DFT results

At the HSE06 level, Sr2GaGeN (P21/m) shows a calculated energy band gap of 0.50 eV.
At the r²SCAN level, cubic quadruple perovskite PbMn7O12 shows a calculated energy band gap of 0.00 eV.
At the HSE06 level, neodymium orthoferrite (NdFeO3) (Pnma) (remark: 4f levels left out) shows a calculated energy band gap of 3.62 eV. In experiments on it, the optical gap is 2.06 eV (orthorhombic).
At the optB86b-vdW level, Y4PdBr5 (C2/m) shows a calculated energy band gap of 0.00 eV.
According to PBE0, NaLuHgF6 (P-62c) has a calculated energy band gap of 5.71 eV.
At the HSE06 level, TaICl3 (Immm) shows a calculated energy band gap of 2.15 eV.
At the HSE06 level, Rb4BiSbCl12 (R-3m) shows a calculated energy band gap of 0.77 eV.
According to r²SCAN, Cs4Al6O11 (R-3m) has a calculated energy band gap of 3.34 eV.
According to r2SCAN+rVV10, La2YI3 (P6322) has a calculated energy band gap of 0.00 eV.
At the HSE06 level, LaAgOTe (P4/nmm) shows a calculated energy band gap of 2.47 eV.
At the HSE06 level, TiNS4 (P-1) shows a calculated energy band gap of 1.34 eV.
According to DD-r2SCANH with spin-orbit coupling, double perovskite lanthanum magnesium titanate has a calculated energy band gap of 5.60 eV.
At the HSEsol level, KSbS2 (C2/c) shows a calculated energy band gap of 2.12 eV. Experimentally, KSbS2 (C2/c) has a band gap of 1.67 eV (polycrystal, 300 K, database entry flagged as not calculated).
According to HSE06, LiCuO2 (P21/c) has a calculated energy band gap of 1.88 eV.
At the HSE06 level, Tl3SbS3 (R3m) shows a calculated energy band gap of 1.93 eV. Experimentally, it has a band gap of 1.48 eV (direct).
At the HSE06 level, 2H-tin disulfide (P-3m1) shows a calculated energy band gap of 2.32 eV. Measurements on it find a band gap of 2.1 eV (berndtite).
According to HSE06, NaGaSe2 (I-42d) has a calculated energy band gap of 2.81 eV.
According to DD-RSH-CAM with spin-orbit coupling, NaCaY2F9 (P63) has a calculated energy band gap of 14.02 eV.
At the HSE06 level, CuGaSe2 (Pna21) shows a calculated energy band gap of 1.46 eV. Measurements on CuGaSe2 (chalcopyrite, I-42d) find a band gap of 1.68 eV (300 K).
According to HSE06, Cs3AuSe (P4/nmm) has a calculated energy band gap of 2.09 eV.
According to HSE06, Li2MnO2 (C2) has a calculated energy band gap of 2.65 eV.
According to r²SCAN, MnCu (Pmna) has a calculated energy band gap of 0.00 eV.
According to HSE06, Cs2AgAuF8 (Fmmm) has a calculated energy band gap of 3.50 eV.
According to r2SCAN+U, NbV2O6 (Pc) has a calculated energy band gap of 0.38 eV.